Computed values

Task: estimate the HSE06 result for a (001)-oriented film of F$_3$Ir$_2$O$_2$ (around 11 Å in thickness, indices relative to the ordered structure's axes, outermost F exchanged for Br).
Answer: maximum site-projected spin moment 0.906 Bohr magnetons

Task: estimate the TASK result for Br$_6$Mg$_2$Ni in No. 12.
Answer: maximum site-projected spin moment 1.565 Bohr magnetons

Task: estimate the SCAN result for BeMnSe$_2$ in No. 115.
Answer: maximum site-projected spin moment 4.308 Bohr magnetons

Task: estimate the PBEsol result for Va$_{F}$ (q = 0) in Cl$_5$FRb$_2$Re in No. 107 (36-atom host supercell) (remark: doubtful: two programs disagree under PBEsol).
Answer: maximum site-projected spin moment 2.405 Bohr magnetons

Task: estimate the HSE06 result for the O$_4$RuTa(110) surface in No. 109 (slab thickness = 9.6 Å).
Answer: maximum site-projected spin moment 0.702 Bohr magnetons

Q: What does BLYP give for double perovskite La$_2$NaO$_6$Ru (remark: not the ground state)?
A: The maximum site-projected spin moment is 1.914 Bohr magnetons.
Experimentally, La2NaO6Ru (P21/c) has an ordered moment of 1.87 μB (monoclinic double perovskite, for Ru, 4 K, neutron powder diffraction).

Task: estimate the BLYP result for Va$_{Bi}$ (q = 0) (site 1 of 2) in Bi$_2$KRbSn$_2$ in No. 156 (24-atom host supercell).
Answer: maximum site-projected spin moment 0.212 Bohr magnetons

Task: estimate the PBEsol result for Li$_4$NpO$_5$ in No. 87.
Answer: maximum site-projected spin moment 0.907 Bohr magnetons

Task: estimate the HSE06 result for the HfO$_4$V(100) surface in No. 47 (slab thickness = 7.7 Å).
Answer: maximum site-projected spin moment 0.928 Bohr magnetons

Task: estimate the HSE06 result for Zn$_{Fe}$ in F$_3$Fe in No. 141 (1/8 substitution).
Answer: maximum site-projected spin moment 4.356 Bohr magnetons

Task: estimate the PBEsol+U result for Cd9Al2Zn13O24 in P3 (far pair).
Answer: maximum site-projected spin moment 0.000 Bohr magnetons

Task: estimate the PBEsol result for ClGdH$_2$O$_2$ in No. 11.
Answer: maximum site-projected spin moment 6.887 Bohr magnetons

Task: estimate the HSE06 result for the Co$_3$Cu$_2$Ni(11$\bar{2}$0) surface in No. 187 (slab thickness = 7.4 Å).
Answer: maximum site-projected spin moment 2.169 Bohr magnetons

Q: What does LDA give for a (010) film of RbCo3O6 (about 13 Å thick (on the ordered crystal's own axes), with Rh for the outermost Co)?
A: The maximum site-projected spin moment is 0.480 Bohr magnetons.

Q: What does PBEsol give for the AlCo(11$\bar{2}$0) surface in No. 156 (slab thickness = 5.3 Å)?
A: The maximum site-projected spin moment is 1.549 Bohr magnetons.

Task: estimate the mTASK result for Mo$_3$Ni$_2$O$_8$ in No. 186.
Answer: maximum site-projected spin moment 1.759 Bohr magnetons
In experiments on it, the ordered moment is 1.47 μB (hexagonal, polar honeycomb M2Mo3O8 type, single crystal, for Ni, 2 K, single-crystal neutron diffraction).